Computed values

Q: What does GW (G0W0@HSE06) give for In3AlP3As [Amm2]?
A: The calculated Eg (direct) is 1.685 eV.

Q: What does HSE give for MgHg2STe2 [Cm] (P = 2 GPa)?
A: The calculated Eg (direct) is 0.939 eV.

Task: estimate the HSEsol result for SiCl3 [R-3] (P = 0.5 GPa).
Answer: calculated Eg (direct) 6.434 eV and optical transition energy (median) 10.99 eV

Task: estimate the HSE06+D3 result for C4Cl4S3 [P-1] (P = 1 GPa).
Answer: calculated Eg (direct) 3.231 eV and hole effective mass (harmonic mean over directions) 3.609 mₑ

Task: estimate the r2SCAN+rVV10 result for Tl4AsP3S8Se8 [C2].
Answer: calculated Eg (direct) 1.195 eV

Q: What does HISS give for KIBr [Cm]?
A: The calculated Eg (direct) is 2.123 eV.

Measurements on unstrained TeO2 (alpha-TeO2 (paratellurite), P41212) find a smallest direct gap of 3.79 eV (powder, diffuse reflectance spectroscopy).
Q: What does HSE give for α-tellurium(IV) oxide [P4_12_12] (uniaxial strain ε = +1% along [001])?
A: The calculated Eg (direct) is 4.218 eV.

Task: estimate the r2SCAN+rVV10 result for Ca2Sc2O5 [C2/m].
Answer: calculated Eg (direct) 4.004 eV